Formula & Space group & measured & Theory & Remark & Theoretical band gap [eV] \\
\hline
pyrochlore Dy$_{2}$V$_{2}$O$_{7}$ & - & - & hybrid DFT (HSE06) & 4f levels left out & 1.99 \\
zircon-type scandium orthovanadate & I4$_{1}$/amd, tetragonal & optical gap 3.49 eV (77 K, lowest band of the luminescence excitation spectrum) & an optimally tuned hybrid & - & 4.58 \\